First-principles data

We ran WC on PbSiC$_2$ in #156 and found that its calculated band-gap energy is 0.24 eV. When SnGe in C2/m (+2.25% biaxial strain in the (001) plane) is calculated with PET-OMAD-S (machine-learned potential), the ΔE vs. the undeformed cell is 6.896 meV atom⁻¹ and the average of the two in-plane principal stresses (tension taken as positive) is 2.096 GPa. When MgAlB$_2$C$_2$ in #25 is calculated with revTPSS, the average DOS within approximately ±0.2 eV of the Fermi level is 0.185 states/eV per atom. When Pb$_4$Sn$_2$S$_4$TeSe in #38 ((001) plane strained biaxially by -0.5%) is calculated with DFT (PBE), the unit cell dimension a is 6.008 Å, the b lattice parameter is 6.013 Å, the cell length c is 19.60 Å, the ρ$_{calc}$ is 6.571 g/cm³, the average nearest-neighbour interatomic distance is 2.835 Å and the shortest Se nearest-neighbour distance is 3.037 Å. When Sr2ZrRuO6 in Amm2 (at 2 GPa) is calculated with DFT (r2SCAN) (remark: doubtful), the total magnetic moment per atom is 0.21 μB/atom. When Pb in #141 is calculated with DFT (PBE), the mean atomic volume is 33.7 Å³ per atom. In the lab, Pb (Fm-3m) shows a volume of 30.33 Å³/atom (diffraction). When HS in #92 is calculated with r²SCAN+rVV10, the mean atomic volume is 15.7 Å³ per atom. When GaBP2 in P3m1 (+1% uniaxial strain along [0001]) is calculated with DFT (PBE), the mean atomic volume is 16.1 Å³ per atom. When Hf$_3$Zr$_2$S$_{10}$ in #12 (uniaxially strained by +2% along [010]) is calculated with HSE06@PBE, the calculated minimum direct band gap is 1.869 eV. When a two-dimensional structure of Fe$_2$SSe (uniaxially strained by +3% along a shortest lattice vector, transverse dimensions unchanged) is calculated with PBE0 (remark: doubtful: the k-mesh, or the interpolation on it, may be too coarse), the E$_{vac}$ − E$_F$ is 4.79 eV. We ran DFT (PBEsol) on MgCdZn2O4 in P3m1 (P3m1 order with 40% unlike pairs) and found that its mean atomic volume is 12.9 Å³ per atom. When NbN in #109 ((001) plane strained biaxially by -2.25%) is calculated with DFT (r2SCAN), the ΔE vs. the undeformed cell is 29.89 meV atom⁻¹ and the average of the two in-plane principal stresses (tension taken as positive) is -20.00 GPa. We ran revTPSS on beta-tin Si in I41/amd and found that its average DOS within approximately ±0.2 eV of the Fermi level is 0.348 states/eV per atom and its average v$_F$ is 12.91 10⁵ m/s. We ran DFT (LDA) on cubic SrRuO$_3$ (remark: doubtful) and found that its mean atomic volume is 11.6 Å³ per atom. In the lab, SrRuO3 (Pnma) shows a volume of 12.08 Å³/atom (diffraction). When CrB-type HfAl in Cmcm is calculated with DFT (PBE), the average DOS within approximately ±0.2 eV of the Fermi level is 0.561 states/eV per atom and the average v$_F$ is 4.734 10⁵ m/s. When MnFe$_2$Pt$_2$Ni$_7$ in #47 is calculated with DFT (PBE), the longest Ni bond length in the first coordination shell is 2.651 Å. When BaSrZr$_2$O$_6$ in #123 is calculated with RPBE (remark: doubtful: it includes the strain energy of another functional's geometry), the formation enthalpy is -3.08 eV/atom. When Al$_5$As$_2$Sb$_3$ in #119 is calculated with DFT (PBEsol) (remark: without LO-TO splitting), the highest Γ-point phonon frequency is 352 cm^-1. When ferroelectric orthorhombic ZrO$_2$ ((001) plane strained biaxially by -1%) is calculated with PET-OMAD-S (machine-learned potential), the ΔE vs. the undeformed cell is 3.138 meV atom⁻¹ and the average of the two in-plane principal stresses (tension taken as positive) is -4.554 GPa. We ran GFN1-xTB (tight binding) on NbMoS$_2$Se$_2$ in #156 ((0001) plane strained biaxially by -1.2%) and found that its mean atomic volume is 17.6 Å³ per atom. When HfSn$_3$Se$_8$ in #65 is calculated with MACE-MPA-0 (machine-learned potential) (remark: without LO-TO splitting), the highest Γ-point phonon frequency is 168 cm^-1. We ran DFT (PBEsol) on α-quartz-type CO$_2$ and found that its electron band mass is 1.08 m0. When Cs$_2$PbSnBr$_6$ in #123 is calculated with DFT (PBE), the mean atomic volume is 42.4 Å³ per atom. When YF3 in Pm-3m is calculated with vdW-DF2, the lowest zone-center optical phonon frequency (negative if imaginary) is 109.8 cm^-1.